Calculated properties

Formula; Symmetry; Case; Theory; Remark; Result; experiment
orthorhombic ZrTaMo; Cmmm; -; PBE; -; mean density of states in a window of roughly ±0.2 eV centred on EF 1.147 states/eV per atom; -
Hg2STe; R3m; (11-20) surface, 8.8 Å film; PBEsol; -; ionization potential (IP) 5.16 eV; -
trigonal Ga₂TeSe; P3̄m1; two-dimensional crystal, thickness of 2 layers; PBE+D3(BJ); -; energy of cleavage 0.28 J/m^2; -
rhombohedral MoS₂; -; two-dimensional crystal, thickness of 4 layers; LDA; doubtful; ionization potential (IP) 5.53 eV; MoS2 (2H monolayer, P63/mmc): ionisation energy 6.02 eV (monolayer, UPS)